Pb3SnO4 [Pm], -1% biaxial strain in the (001) plane | HSE06@PBE | calculated band gap E_g 2.45 eV
InVP2Br2 [P-6m2], -1% uniaxial strain parallel to [1-100] | LDA | calculated band gap E_g 0.00 eV
HfSnSi2O8 [Pm], biaxial ε_∥ = +2%, (001) plane | HSE06@PBE | calculated band gap E_g 4.22 eV
Ge2VBiS5 [P3m1], at a pressure of 3 GPa | HSEsol (remark: doubtful: the step to a band edge, which was taken from another method's bands, may not hold here) | calculated band gap E_g 0.48 eV
α-cobalt [P63/mmc], at a pressure of 6 GPa | WC | calculated band gap E_g 0.00 eV [experiment: Co (P63/mmc) at ambient pressure: band gap = 0 eV (a metal, no gap)]
indium(I) chloride, two-dimensional crystal | PW91 | calculated band gap E_g 2.77 eV
GeSiO4 [C2], +3% biaxial strain parallel to (010), zero out-of-plane strain | HSE06 | calculated band gap E_g 5.39 eV
AlB3N3P [Cm], -1% uniaxial strain parallel to [001] | LDA | calculated band gap E_g 0.00 eV